Calculated properties

Crystal	Symmetry	System	lab value	Functional	Remark	Net moment [μB/atom]
Rb3CoNi2F9	P63/mmc	-	-	r2SCAN	-	0.00
FePdCo2	I4/mmm	-1.2% (001) biaxial strain	-	r2SCAN	-	1.76
W2TiVO8	Immm	-	-	LDA+U	not the ground state	0.20
Li4Fe3CoO8	R-3m	uniaxial strain ε = -1% along [0001]	-	PBE	-	0.84
CuMnSb	I-4m2	(001)-plane biaxial strain: +2%, cell clamped out of plane	-	PBE	-	0.00
Fe4Co3Ni	Pmm2	-	-	PBEsol	-	1.89
ordered MnS0.5Te0.5	R-3m	-	-	r2SCAN	not the ground state	2.35
lead iron tantalate	Pmm2	P = 1.5 GPa	-	PBEsol	-	0.45
TlMnF3	Pm-3m	+0.75% uniaxial strain along [001]	-	TPSS	-	0.00
antiperovskite Fe2Ni2N	P4/mmm	-	-	PBE	-	1.26
MnIrSi	Pnma	-	-	PBE	-	1.11
ErCuSn	F-43m	-	-	r2SCAN	-	0.98
cubic CaVO3	Pm-3m	P = 9 GPa	-	PBE+U	doubtful	0.20
SrZrCo4As4	C2/m	FM	-	PBEsol	-	0.26
TiIn	Pm-3m	-	-	AM05	doubtful	0.00
CuFe4AlSe8	F-43m	on the lattice of CuCo4AlSe8	-	PBE	-	0.29
TiVO4	P2_1/m	-3% (100) biaxial strain	-	PBE	-	0.17
MnFeAlO4	Pnma	-	-	r2SCAN	-	0.00
Mn3S4	Fd-3m	-	-	PBEsol	not the ground state	1.61
V3MnAu4O12	Cm	-	-	PBE+U	-	0.25
EuGa4	I4/mmm	+1.5% (001) biaxial strain	unstrained EuGa4 (I4/mmm): saturation moment per atom 1.38 μB (single crystal, in a saturating field, saturation magnetization)	LDA (VWN)	-	1.37
VFe3N	Pm-3m	-	-	optB88-vdW	doubtful	0.32
V3Sb2Se3	P-62m	-	-	PBEsol	-	0.45
CdNiO2	R-3m	+2.4% biaxial strain in the (0001) plane	-	PBE	-	0.00